formula  symmetry  experiment  functional  calculated band-gap energy [eV]
Al4 Pd2 Sc1  R-3m  -  PBEsol  0.00
Au3 O6 Y1  C2/c  -  r2SCAN  1.58
zinc-blende MgSe  -  band gap 4.05 eV (zinc blende, 300 K)  HSE06  3.67
Ba5 O23 Re1 Ti8  P1  -  r2SCAN+U  0.50
O6 Ti1 Zr2  C2/c  -  HSE06  4.66
Pb3O2  Pmmn  -  r2SCAN+rVV10  0.00
FeTa2O6  P42/mnm  -  r2SCAN+U+rVV10  2.04
WFe  P63/mmc  -  r2SCAN  0.00
Cu4OI2  C2/m  -  r2SCAN+rVV10  1.46
O7 Sr3 Zr2  I4/mmm  -  HSE06  4.75
Mo9 N14 Nb4  P6<sub>3</sub>/m  -  r2SCAN  0.00
Bi4O7  P-1  band gap 1.82 eV (powder, UV-vis diffuse reflectance)  r2SCAN  1.51
Bi1 Ga5 Ge2  C2/m  -  r2SCAN  0.00
As9 Si1  C2/m  -  DD-r2SCANH with spin-orbit coupling  2.64
Co2 Ru5  P-3m1  -  r2SCAN  0.00
Al1 Li1 O2  Pmmn  -  HSE06  7.12